Simulation summary

Sn₂Cd₂La₃ in Immm; HSE06 hybrid DFT; computed energy band gap 0.00 eV
Ta₄GeP₃ in C2; r2SCAN+SOC; computed energy band gap 0.00 eV
Zr₃Y in Pmm2; r2SCAN meta-GGA; mean atomic volume 25.3 Å^3/atom
InCu₂Sn₃ in P6̄m2; HSE06 hybrid DFT; computed energy band gap 0.00 eV
Sr₂As₂O₂Se₃ in C2/m; DFT (PBEsol) (remark: doubtful); electron effective mass m* 0.29 m_e
ReWS3Se in P3m1; rVV10; compression modulus 52 GPa
PtPd2In3 in P4/mmm; HSEsol+SOC; electronic DOS in a window of about ±0.2 eV centered on the Fermi energy 0.312 states/eV per atom
MgP₄ in P2₁/c; M06-HF; computed Eg^dir 5.296 eV
MgVI3Br in C2/m; HLE17; magnetic moment 0.50 μ_B/atom
GaNi₂Ta in P4/mmm; MS0; computed energy band gap 0.00 eV
CoPtO₂ in R3̄m, at 10 GPa; r2SCAN meta-GGA; relative change in volume ΔV/V0 -3.526 %
TiTa2W3N6 in P3m1; WC (remark: doubtful: it includes the strain energy of another functional's geometry); E_f -1.11 eV atom⁻¹
Zn₂MgSeTe₂ in P3m1; DFT-LDA (remark: without LO-TO splitting); highest phonon wavenumber at q = 0 (without LO–TO splitting) 319 cm^-1
Hf4Al2CB in P-3m1; DFT-LDA; electronic DOS in a window of about ±0.2 eV centered on the Fermi energy 0.484 states/eV per atom
ordered Mg₀.₅Zn₀.₅Sc in Fm3̄m; HSE03; compression modulus 62 GPa
YCuIn in C2/m; DFT (PBEsol); E_f -0.41 eV atom⁻¹
BN in Fmm2, -1% biaxial strain in the (010) plane; rMGGAC; computed energy band gap 4.35 eV; vs measured: unstrained BN (h-BN, P63/mmc): band gap 6.1 eV
ordered Si₀.₅Ge₀.₅ in P3m1, at 3 GPa; B3LYP (remark: without LO-TO splitting); highest phonon wavenumber at q = 0 (without LO–TO splitting) 424 cm^-1; vs measured: Si0.5Ge0.5 (diamond-type random alloy, Fd-3m): highest zone-centre phonon 490 cm⁻¹ (film, 300 K, Raman scattering)
LaY2Tl3Se6 in C2/m; DFT (PBEsol); computed energy band gap 1.12 eV
wurtzite BP in P6₃mc; GFN1-xTB (tight binding); mean atomic volume 12.0 Å^3/atom; vs measured: BP (F-43m): volume 11.68 Å³/atom (diffraction)
PtPbO₄ in Cmmm, on the lattice of SnPtO4; r2SCAN meta-GGA; electronic DOS in a window of about ±0.2 eV centered on the Fermi energy 0.101 states/eV per atom
CO2 in Pna21; r2SCAN meta-GGA; mean atomic volume 7.6 Å^3/atom; vs measured: CO2 (Pa-3): volume 14.82 Å³/atom (150 K, diffraction)
AlSnCsF₆ in P1; AM05 (remark: doubtful); orientationally averaged effective hole mass (harmonic average) 2.121 m_e
Zr₃Ca₂O₈ in C2/m; HSE06 hybrid DFT; computed Eg^dir 5.597 eV; arithmetic mean of the Voigt and Reuss shear moduli 52.50 GPa; aggregate Young's modulus Y (VRH) 137.6 GPa; Hill-averaged Poisson ratio 0.311; longitudinal acoustic velocity (polycrystalline average) 6.660 km s⁻¹; transverse sound velocity vt of the polycrystalline aggregate 3.491 km s⁻¹
NaAsCO in R-3; SevenNet-0 (machine-learned potential); mean atomic volume 19.0 Å^3/atom
SnInZn₄Zr₆ in I4/mmm; SOGGA; mean atomic volume 18.8 Å^3/atom
TlGeSbBr6 in P312; OFR2; orientationally averaged effective hole mass (harmonic average) 0.521 m_e
CuNiZrSi₂ in I4̄m2; HISS (remark: without LO-TO splitting); highest phonon wavenumber at q = 0 (without LO–TO splitting) 519 cm^-1
Ti₂ZrBa₃O₉ in P3̄m1; HSE06 hybrid DFT; mean atomic volume 13.2 Å^3/atom
Rh₃W in P6₃/mmc; r2SCAN+rVV10; E_f -0.29 eV atom⁻¹
ordered MgS₀.₂₅Se₀.₇₅ in R3m; DFT (PBEsol) (remark: without LO-TO splitting); highest phonon wavenumber at q = 0 (without LO–TO splitting) 364 cm^-1
InGa₄PBi₄ in R3m, on the lattice of InGa4PSb4; HSE06 hybrid DFT; computed energy band gap 0.00 eV